Simulation summary

According to r2SCAN+SOC, SiAs in Pnnm, No. 58 (at 8 GPa) has an electronic DOS in a window of about ±0.2 eV centered on the Fermi energy of 0.156 states/eV per atom.

According to MGGAC, PtTaSi in P-62m, No. 189 has an electronic DOS in a window of about ±0.2 eV centered on the Fermi energy of 0.562 states/eV per atom.

According to r²SCAN, RuAl5Cu2 in P-6m2 has an electronic DOS in a window of about ±0.2 eV centered on the Fermi energy of 0.566 states/eV per atom.

According to GGA-PBEsol, Zr2Ag2Mg3Sn in Fmmm has an electronic DOS in a window of about ±0.2 eV centered on the Fermi energy of 0.614 states/eV per atom, a shear modulus (VRH average) of 35.99 GPa, an isotropic Young's modulus in the Voigt–Reuss–Hill (VRH) scheme of 94.26 GPa, an isotropic Poisson ratio (VRH) of 0.309, a polycrystalline longitudinal sound velocity of 4.602 km s⁻¹ and a transverse sound velocity v_t of the polycrystalline aggregate of 2.417 km s⁻¹.

At the r²SCAN level, Zn7Ta in Fm-3m, No. 225 (+3% uniaxial strain along [111], other dimensions held) shows an electronic DOS in a window of about ±0.2 eV centered on the Fermi energy of 0.261 states/eV per atom and a tension-positive uniaxial stress of 5.108 GPa.

According to r²SCAN, ReMoTiS6 in P3m1, No. 156 (at 4 GPa) has an electronic DOS in a window of about ±0.2 eV centered on the Fermi energy of 0.322 states/eV per atom, a spin polarisation of the electronic states near the Fermi level of 56.39 % and a maximum site-projected spin moment of 0.463 μB.

At the r²SCAN level, Ag5Zr in P4/mmm, No. 123 shows an electronic DOS in a window of about ±0.2 eV centered on the Fermi energy of 0.478 states/eV per atom.

According to LDA, Al4CuPt2 in R-3m, No. 166 has an electronic DOS in a window of about ±0.2 eV centered on the Fermi energy of 0.311 states/eV per atom.

According to r2SCAN+D3(BJ), Hf3SSe3Te2 in P3m1 has an electronic DOS in a window of about ±0.2 eV centered on the Fermi energy of 0.158 states/eV per atom.

According to HSE, MnS5F in C2 has an electronic DOS in a window of about ±0.2 eV centered on the Fermi energy of 0.193 states/eV per atom, a spin polarisation of the electronic states near the Fermi level of 25.43 % and a maximum site-projected spin moment of 4.199 μB.

According to r²SCAN, CoPt3Al2 in P4mm has an electronic DOS in a window of about ±0.2 eV centered on the Fermi energy of 0.436 states/eV per atom.

At the r²SCAN level, PdWTe3Se in P3m1, No. 156 (remark: doubtful: it relaxed to a cell whose proportions differ from the given one's by over 8%) shows an electronic DOS in a window of about ±0.2 eV centered on the Fermi energy of 0.321 states/eV per atom.

According to TPSS, Cu3Au-type Pt3Ti (+1% uniaxial strain along [001]) (remark: doubtful) has an electronic DOS in a window of about ±0.2 eV centered on the Fermi energy of 0.475 states/eV per atom.

According to GGA-PBEsol, GaFeMnV in F-43m, No. 216 (+2.4% uniaxial strain along [111]) has an electronic DOS in a window of about ±0.2 eV centered on the Fermi energy of 0.699 states/eV per atom, a mean carrier speed at the Fermi energy of 1.899 10⁵ m/s, a spin polarisation of the electronic states near the Fermi level of -82.66 %, a maximum site-projected spin moment of 0.833 μB, an E_MAE (easy axis > 0) of 0.004 meV per atom and a uniaxial magnetocrystalline anisotropy constant K_u (positive for easy axis) of 0.056 MJ/m³.

Measurements on PrVO3 (P21/c) find an ordered moment of 1.62 μB (single crystal, for Pr, 10 K, single-crystal neutron diffraction). At the v2-sregTM level, PrVO3 in Pm-3m shows an electronic DOS in a window of about ±0.2 eV centered on the Fermi energy of 1.561 states/eV per atom, a spin polarisation of the electronic states near the Fermi level of 93.40 % and a maximum site-projected spin moment of 2.174 μB.

At the GGA-PBEsol level, CuLiPt2Mn4 in C222, No. 21 shows an electronic DOS in a window of about ±0.2 eV centered on the Fermi energy of 0.535 states/eV per atom, a spin polarisation of the electronic states near the Fermi level of 3.34 % and a maximum site-projected spin moment of 3.318 μB.

At the r2SCAN-L level, Ta2RuPt in Cmmm (+1.6% uniaxial strain along [001], other dimensions held) shows an electronic DOS in a window of about ±0.2 eV centered on the Fermi energy of 0.550 states/eV per atom.

At the LDA level, Sr2CuPd3P4 in P-4m2 (+3% biaxial strain in the (001) plane, other dimensions held) (remark: doubtful) shows an electronic DOS in a window of about ±0.2 eV centered on the Fermi energy of 0.409 states/eV per atom.

At the GGA-PBEsol level, Hg2Sn2STe3 in Pmmm (on the lattice of Pb2Sn2STe3) shows an electronic DOS in a window of about ±0.2 eV centered on the Fermi energy of 0.390 states/eV per atom.

According to SCAN, ZnCrHf2 in P4/mmm, No. 123 (on the lattice of Ti2CrZn) has an electronic DOS in a window of about ±0.2 eV centered on the Fermi energy of 0.845 states/eV per atom and a mean carrier speed at the Fermi energy of 3.646 10⁵ m/s.

At the HISS level, Nb3TiC2Sn2 in P3m1, No. 156 shows an electronic DOS in a window of about ±0.2 eV centered on the Fermi energy of 0.320 states/eV per atom.

According to SOGGA, Ta2SnSe4 in Imm2 (+3.6% biaxial strain in the (100) plane, other dimensions held) has an electronic DOS in a window of about ±0.2 eV centered on the Fermi energy of 0.378 states/eV per atom.

At the r²SCAN level, AgAl5 in P-3m1 shows an electronic DOS in a window of about ±0.2 eV centered on the Fermi energy of 0.360 states/eV per atom.

According to r²SCAN, PbMg7 in P-6m2, No. 187 has an electronic DOS in a window of about ±0.2 eV centered on the Fermi energy of 0.417 states/eV per atom.